rVV10 predicts that an ultrathin sheet of tetragonal RuS (ruthenium monosulfide) [P4/nmm] (thickness 1 layer) has a density of states within about 0.2 eV of the Fermi level of 0.310 states/eV per atom.
AM05 predicts that CaHfO3 [R-3] (remark: doubtful: it includes the strain energy of another functional's geometry) has a formation energy of -3.4 eV/atom. Experiment gives CaHfO3 (Pnma) a formation enthalpy of -433 kcal/mol (298 K).
DFT-PBEsol gives a monoclinic Ti₇Nb₃(100) slab [C2/m] (13.0 Å slab) a mean distance to the nearest neighbour of 2.641 Å, a distance between the film's outermost nuclei of 11.28 Å and a shortest distance between two atoms of 2.530 Å.
DFT-PBEsol predicts that rhombohedral Rh₂AgSn₄ [R3̄m] has a lowest optical phonon at the zone centre (negative if imaginary) of 63.94 cm⁻¹.
DFT-PBEsol gives Fe substituting for Ni in MgCeNi4 [F-43m] (1 in 32) a substitution energy of 0.9 eV.
DFT-HSE06 gives Se-site C in stannite-type copper cadmium tin selenide (sublattice concentration 1/16) (remark: doubtful: the run may have ended in a false, metastable or unconverged electronic or spin state) a calculated widest gap near the Fermi level of 0.476 eV and a calculated gap between filled and empty levels of 0.000 eV. Experimentally, undoped Cu2CdSnSe4 (tetragonal, I-42m) has a band gap of 0.96 eV.
DFT-r2SCAN predicts that an ultrathin sheet of orthorhombic TaPtSe₅ [Cmcm] (thickness 1 layer) (remark: doubtful) has a work function of 5.6 eV.
DFT-HSE06 gives monoclinic Ag₂HgGeSe₃Te [Cm] a calculated smallest direct gap of 0.379 eV.
DFT-PBEsol gives orthorhombic Sc₄Cu₅Ag [Amm2] a density of states within about 0.4 eV of the Fermi level of 0.651 states/eV per atom, a highest zone-centre vibration of the computed cell of 253.4 cm⁻¹ and an energy of mixing from Sc2Ag3 and Sc2Cu3 in the I4/mmm structure of 18.59 meV/atom.
DFT-PBEsol gives the (11-20) surface of CePdP [P63/mmc] (4.1 Å film) a net magnetic moment of 0.3 μB/atom.
r²SCAN+rVV10 gives the (11-20) surface of LaRuCo2 [R3m] (8.3 Å film) a net magnetic moment of 1.0 μB/atom.
DFT-PBEsol predicts that rhombohedral Mn₃Ge [R3̄m] has a bulk modulus of 216 GPa. Measurements on Mn3Ge (hexagonal kagome, antiferromagnetic, P63/mmc) find a bulk modulus of 65.9 GPa (single crystal, 300 K, resonant ultrasound spectroscopy).
DFT-HSE06 gives the (10-10) surface of YAgSe2 [P-3m1] (13.9 Å film) a calculated smallest direct gap of 1.827 eV.
DFT (LDA) predicts that a (110)-oriented film of Cs₂LiFeCl₆ (≈14 Å thick, Cl → I substitution at the outermost Cl sites) has a net magnetic moment of 0.5 μB/atom.
DFT-PBEsol predicts that rhombohedral Rb₄ZnP₂ [R3̄m] has a volume of 37 Å³/atom.
DFT-HSE06 predicts that Pd-site Y in L12 PdCu₃ [Pm3̄m] (sublattice concentration 1/8) has a density of states within about 0.4 eV of the Fermi level of 0.250 states/eV per atom.